monoclinic NaB3O5 (C2)
functional: r²SCAN+rVV10
volume: 10.1 Å³/atom
measured: NaB3O5 (P21/c): volume 11.12 Å³/atom (diffraction)

orthorhombic BeCO3 (Ama2)
functional: r2SCAN
volume: 10.3 Å³/atom

trigonal LaBeI (P-3m1)
functional: PBE
volume: 32.4 Å³/atom

tetragonal LaIrPtSi2 (I-4m2)
functional: r²SCAN+rVV10
volume: 17.5 Å³/atom

LiSbS2 (I41/amd)
functional: HSE06
volume: 20.0 Å³/atom

KW2O6 (Fm-3m)
functional: r2SCAN
volume: 12.8 Å³/atom

tetragonal Sr8Sb4H2O (I4/mmm)
functional: r²SCAN+rVV10
volume: 28.5 Å³/atom

rhombohedral K3MoO3F3 (R3)
functional: r2SCAN
volume: 17.0 Å³/atom

orthorhombic K2NiP (Cmcm)
functional: r2SCAN
volume: 25.4 Å³/atom

rhombohedral CaLaO(BO3) (R32)
functional: r2SCAN
volume: 13.4 Å³/atom

Pt3GeSi5 (Imm2)
functional: r2SCAN
volume: 16.4 Å³/atom

tetragonal CaRhGeH (P4/nmm)
functional: r2SCAN
volume: 16.1 Å³/atom

rhombohedral Zn3InGaS5 (R3m)
functional: r²SCAN+rVV10
volume: 20.0 Å³/atom

AgCd2GaTe4 (I-42m)
functional: r²SCAN+rVV10
volume: 32.3 Å³/atom

rhombohedral PbTiS2 (R-3m)
functional: PBEsol
volume: 21.3 Å³/atom

orthorhombic ScIrSi (Pnma)
functional: r2SCAN
volume: 15.9 Å³/atom